Calculated properties

1. MgHgTe2 [I-42d]: r2SCAN+rVV10 compression modulus 41 GPa
2. monoclinic copper manganese oxide CuMnO2 [C2/c, monoclinic]: r2SCAN+U compression modulus 137 GPa [experiment: CuMnO2 (monoclinic distorted delafossite, C2/m): bulk modulus = 116 GPa (powder, synchrotron XRD in diamond anvil cell)]
3. tetragonal titanium tantalum iron germanide TiTaFe4Ge2 [P4/mmm, tetragonal]: DFT (r2SCAN) compression modulus 149 GPa
4. rhombohedral lithium scandium telluride LiScTe2 [R-3m, rhombohedral]: DFT (r2SCAN) compression modulus 37 GPa